Calculated properties

Formula, Symmetry, Case, Functional, Remark, Result, experimental value
Ni₆GeSi₂, "P-62m, no. 189", -, SevenNet-0 (machine-learned potential), -, bulk modulus K 183 GPa, -
Nb₂CO, "R-3m, no. 166", under uniaxial strain of +1% in the [1-100] direction, PBE, -, DOS within ~0.2 eV of E_F 0.293 states/eV per atom; Fermi velocity averaged over the Fermi surface 7.307 10⁵ m/s, -
NaCl-type strontium oxide, -, -, SevenNet-0 (machine-learned potential), -, V/N 18 Å^3/atom, volume = 14.99 Å³/atom (diffraction)
TaHf5, P-62m, -, SevenNet-0 (machine-learned potential), doubtful: it relaxed to a cell whose proportions differ from the given one's by over 8%, V/N 22 Å^3/atom, -
Ti4Ni4Si7, I4/mmm, -, PBE, -, largest atomic spin magnetic moment 0.000 Bohr magnetons, -
Co₂Ir, "C2/c, no. 15", under biaxial strain of -1.5% in the (001) plane, PBE, -, longest Co–neighbour distance in the first coordination sphere 2.581 Å; ε_⊥ (normal to the (001) plane) 0.851 %, -
SnSi3O8, R3m, at 1.5 GPa, PET-OMat-S (machine-learned potential), -, V/N 20 Å^3/atom, -
Ba3HfSn2O9, Cmmm, -, SevenNet-l3i5 (machine-learned potential), -, V/N 15 Å^3/atom, -